DFT results

Task: estimate the DD-RSH-CAM result for monoclinic ordered Mg0.625Zn0.375O in Pm.
Answer: calculated widest gap near the Fermi level 6.195 eV and calculated gap between filled and empty levels 6.195 eV

Task: estimate the r²SCAN+rVV10 result for As substituting for O (site 1 of 5) in Ba2TiSnO6 in Pmm2 (1 in 24).
Answer: calculated widest gap near the Fermi level 0.599 eV and calculated gap between filled and empty levels 0.599 eV

Task: estimate the DFT-HSE06 result for Sb substituting for S (site 3 of 4) in AgS2 in Cc (1 in 32).
Answer: calculated widest gap near the Fermi level 1.533 eV and calculated gap between filled and empty levels 0.000 eV

Q: What does DFT-HSE06 give for the Ca_In defect in rhombohedral indium gallium zinc oxide in R3m (1 in 4)?
A: The calculated widest gap near the Fermi level is 2.911 eV, the calculated gap between filled and empty levels is 0.000 eV, the net spin moment of the cell is 1 μB and the largest spin moment on one atom is 0.089 μB.
When undoped InGaZnO4 (R-3m) is measured, the band gap is 3.5 eV (single crystal).

Q: What does DFT-HSE06 give for SrCu2B2O6 in I4/mcm (remark: not the ground state; doubtful)?
A: The calculated widest gap near the Fermi level is 3.360 eV.

Task: estimate the DFT-HSE06 result for Zr substituting for In in zinc-blende InSb in F-43m (1 in 16).
Answer: calculated widest gap near the Fermi level 0.625 eV and calculated gap between filled and empty levels 0.000 eV
In the lab, undoped InSb (ZnS type, F-43m) shows a band gap of 0.17 eV (298 K).

Q: What does MN12-SX give for orthorhombic Ru-Al compound RuAl2 in Fddd?
A: The calculated widest gap near the Fermi level is 0.709 eV and the calculated gap between filled and empty levels is 0.709 eV.
In the lab, it shows a band gap of 0.3 eV (polycrystal, 95% dense, Arrhenius fit of resistivity above 500 K).

Q: What does vdW-DF-cx give for monoclinic CsCr5S8 (cesium chromium sulfide) in C2/m (remark: not the ground state)?
A: The calculated widest gap near the Fermi level is 0.353 eV and the calculated gap between filled and empty levels is 0.353 eV.

Q: What does DFT-HSE06 give for a neutral Nb vacancy in Rb2NbSeCl5 in I4mm (36-atom cell)?
A: The calculated widest gap near the Fermi level is 1.893 eV, the calculated gap between filled and empty levels is 1.893 eV, the net spin moment of the cell is 1 μB and the largest spin moment on one atom is 0.390 μB.

Q: What does DFT-PBEsol give for the v_P^{0} defect (site 5 of 6) in orthorhombic ordered In0.5Al0.5P in Pmm2 (24-atom cell)?
A: The calculated widest gap near the Fermi level is 0.515 eV and the calculated gap between filled and empty levels is 0.000 eV.
Experimentally, In0.5Al0.5P (alloy, F-43m) has a smallest direct gap of 2.61 eV (film, 6e+17 carriers per cm³, p-type cladding layer in laser structure, photoreflectance).

Q: What does DFT-HSE06 give for the v_Se^{0} defect (next to 1 Ga and 2 In) in a sheet of ordered In0.25Ga0.75Se0.75S0.25 (32-atom cell)?
A: The calculated widest gap near the Fermi level is 1.863 eV and the calculated gap between filled and empty levels is 1.863 eV.

Task: estimate the HISS result for rhombohedral CdHgZn5Te7 (cadmium mercury zinc telluride) in R3m.
Answer: calculated widest gap near the Fermi level 1.638 eV and calculated gap between filled and empty levels 1.638 eV

Task: estimate the DFT-HSE06 result for rhombohedral Na3InCl6 (sodium indium chloride) in R-3.
Answer: calculated widest gap near the Fermi level 5.130 eV and calculated gap between filled and empty levels 5.130 eV

Q: What does DFT-HSE06 give for Bi substituting for V in B-V2O5 in C2/c (1 in 8)?
A: The calculated widest gap near the Fermi level is 2.624 eV and the calculated gap between filled and empty levels is 2.624 eV.
When undoped V2O5 (orthorhombic layered (Pmmn)) is measured, the optical gap is 2.3 eV (single crystal, 300 K, transmission EELS).

Q: What does rVV10 give for the v_S^{0} defect (site 2 of 5) in trigonal ordered GaSe0.375S0.625 in P3m1 (48-atom cell)?
A: The calculated widest gap near the Fermi level is 0.475 eV and the calculated gap between filled and empty levels is 0.475 eV.

Q: What does r²SCAN+D3(BJ) give for Bi substituting for Se (site 5 of 8) in Ga3AlSe4 in P3m1 (1 in 24) (remark: doubtful)?
A: The calculated widest gap near the Fermi level is 0.594 eV.

Task: estimate the DFT-r2SCAN result for Y substituting for Ag in delafossite AgInO2 in R-3m (1 in 16).
Answer: calculated widest gap near the Fermi level 0.581 eV and calculated gap between filled and empty levels 0.000 eV
In the lab, undoped AgInO2 (3-layer polytype, R-3m) shows a band gap of 2.05 eV (powder, diffuse reflectance).

Q: What does DFT-HSE06 give for TlCuSe in P4/nmm?
A: The calculated widest gap near the Fermi level is 0.432 eV and the calculated gap between filled and empty levels is 0.432 eV.
When TlCuSe (P4/nmm) is measured, the band gap is 0.56 eV (polycrystal, doped, Arrhenius fit of Hall carrier density).

Task: estimate the HISS result for the v_Ti^{0} defect in orthorhombic YTiNO2 in I212121 (40-atom cell) (remark: doubtful).
Answer: calculated widest gap near the Fermi level 1.984 eV

Task: estimate the DFT-HSE06 result for Sn substituting for Ti in Ti2VO5 in C2/c (1 in 8).
Answer: calculated widest gap near the Fermi level 0.574 eV, calculated gap between filled and empty levels 0.574 eV, net spin moment of the cell 12 μB and largest spin moment on one atom 2.139 μB

Task: estimate the revPBE0 result for the Va_F^{0} defect in tetragonal vanadium(III) oxyfluoride in P41212 (24-atom cell).
Answer: calculated widest gap near the Fermi level 2.184 eV, calculated gap between filled and empty levels 2.184 eV, net spin moment of the cell 17 μB and largest spin moment on one atom 1.760 μB

Q: What does sX-LDA give for the v_S^{0} defect (site 1 of 4) in trigonal Cd5ZnS4Te2 in P3m1 (36-atom cell)?
A: The calculated widest gap near the Fermi level is 0.514 eV and the calculated gap between filled and empty levels is 0.514 eV.

Q: What does TASK give for Pb substituting for Ga in Ga2Si2O7 in C2/m (1 in 8)?
A: The calculated widest gap near the Fermi level is 3.872 eV and the calculated gap between filled and empty levels is 0.557 eV.

Task: estimate the DFT-HSE06 result for orthorhombic In2Al2NP3 in Pmm2.
Answer: calculated widest gap near the Fermi level 0.825 eV and calculated gap between filled and empty levels 0.825 eV